Computed values

[r2SCAN+SOC] ordered Hf0.75Ti0.25P [P3m1], at p = 2.5 GPa: average volume per atom = 17 Å³/atom
[r²SCAN] chalcopyrite CdGeP2 [I-42d], -1% biaxial strain in the (110) plane: average volume per atom = 22 Å³/atom; vs experiment: unstrained CdGeP2 (I-42d): volume = 22.15 Å³/atom (diffraction)
[r2SCAN+SOC] ordered In0.5Ga0.5P0.25Sb0.25As0.5 [Pm]: average volume per atom = 26 Å³/atom
[PBEsol] Rb2NaRhI4Br2 [C2/m], at p = 2 GPa: average volume per atom = 32 Å³/atom